First-principles data

MACE-MPA-0+D3(BJ) (machine-learned potential) gives a two-dimensional (2D) nanosheet of 3R-MoS2 [R3m] (1 ML) an energy of cleavage of 0.59 J/m2. PBEsol gives the (010) face of ordered Hf0.5Ti0.5Si [Pmc2_1] (slab thickness = 10.2 Å) a work function of 3.99 eV. rSCAN predicts that titanium-site hafnium (Hf_{Ti}) (site 2 of 2) in Ti2LaKO6 [Cm] (substituted fraction x = 1/6) (remark: doubtful: it includes the strain energy of another functional's geometry) has a substitutional energy of -1.22 eV. PBEsol gives CaTiN2 [I-42d] a volume of 14.0 A^3/atom. As measured, CaTiN2 (Pmmn) has a volume of 13.41 Å³/atom (293 K, diffraction). BLYP predicts that corundum-type In2O3 (remark: doubtful: it includes the strain energy of another functional's geometry) has a formation energy per atom of -1.52 eV atom⁻¹. In experiments on In2O3 (R-3c), the formation enthalpy is -925.92 kJ/mol (α, 298 K). PBEsol gives a (11-20) slab of GeTe (roughly 10 Å in thickness, outermost Ge sites occupied by Pb) an E_vac − E_VBM of 4.01 eV. SevenNet-l3i5 (machine-learned potential) gives Na4OBr2 [I4/mmm] a volume of 22.4 A^3/atom. Measurements on it find a volume of 21.77 Å³/atom (diffraction). r2SCAN gives zirconium-site niobium (Nb_{Zr}) (4-fold site) in Zr3Ge3N8 [R-3m] (16.7% Nb-doped) a calculated widest gap in the density of states around EF of 1.614 eV and a calculated ε(lowest unoccupied) − ε(highest occupied) of 0.000 eV. PBEsol gives Al5Mo [P6_322] a N(E) within ~0.4 eV of EF of 0.203 states/eV per atom. PBE gives a neutral vacancy on the tin sublattice (V_{Sn}) (next to 4 Ge) in Sn2Ge7Si3 [P3m1] (cell size N_atoms = 36) (remark: doubtful: the moment doesn't fit the electron count, so bands are partly filled on this k-mesh) a calculated ε(lowest unoccupied) − ε(highest occupied) of 0.000 eV. optB88-vdW predicts that the (11-20) face of HfAlN2F [P-6m2] (slab thickness = 8.3 Å) has an E_vac − E_VBM of 4.18 eV. r2SCAN predicts that Ta3W2C5 [Immm] has a volume of 10.8 A^3/atom. AM05 predicts that tellurium-site antimony (Sb_{Te}) (site 4 of 6) in Zn3CdMg2Te6 [P3m1] (4.17% Sb-doped) (remark: doubtful) has a net spin magnetisation per cell of 0.451 μB and a largest on-site spin moment of 0.121 μB. PBEsol predicts that the (11-20) face of hexagonal diamond Si (H-terminated 9.6 Å slab) has an E_vac − E_VBM of 4.73 eV. SevenNet-0 (machine-learned potential) gives Nb3Sb [Pm-3n] a volume of 18.7 A^3/atom. As measured, it has a volume of 18.19 Å³/atom (diffraction). rev-vdW-DF2 gives Li substituting for Ge in GeBi2Se4 [R3m] (1 in 4) (remark: doubtful) a substitutional energy of -1.09 eV.